First-principles data

| Formula | Symmetry | Case | expt. | Functional | Calculated smallest direct gap [eV] |
|---|---|---|---|---|---|
| AlBN2 | Pc | - | - | LDA | 3.123 |
| CdCl2-type CdBr2 | R-3m | sheet, 1 layer | bulk CdBr2 (R-3m): band gap = 4.5 eV | HSE06@PBE | 4.424 |
| AlGa3InSb5 | Cm | - | - | r2SCAN+D3(BJ) | 0.496 |
| CuHgO2(010) slab | C2/m | 6.0 Å slab | - | r2SCAN | 0.329 |
| BaO8SrW2(100) slab | I-4m2 | 7.8 Å slab | - | vdW-DF3-opt1 | 4.769 |
| K2PbSSe(010) slab | P21/m | 4.3 Å slab | - | HSE06 | 2.959 |
| Li2Na2P2Sr(11-20) slab | R-3m | 6.6 Å slab | - | PBEsol | 0.649 |
| orthorhombic perovskite CaO3Zr(001) slab | - | 8.3 Å slab | - | r2SCAN | 4.245 |
| AlCsSe2(001) slab | C2/c | 5.5 Å slab | - | MVS | 3.757 |
| Cl2O2Pb2Sr | C2/m | 2D sheet, 1L | - | HISS | 4.529 |
| As2Ge2Sr | R-3m | 2D sheet, 3 ML | - | HSEsol | 0.263 |
| GeI2 | P63mc | 2D sheet, 2 ML | bulk GeI2 (P-3m1): band gap = 2.59 eV (optical measurement) | rev-vdW-DF2 | 2.333 |
| MgCdZn3Te5 | R3m | (11-20) surface, 8.8 Å film | - | PBEsol | 1.820 |
| MgO6Si2Sn | C2/c | - | - | HISS | 4.715 |
| Bi2O6Zn(11-20) slab | P-31m | 8.2 Å slab | bulk Bi2O6Zn (P42/mnm): band gap = 1.7 eV (powder, optical band gap) | HSE06 | 2.287 |
| B3N2P(100) slab | I-4m2 | 6.9 Å slab | - | HISS | 2.078 |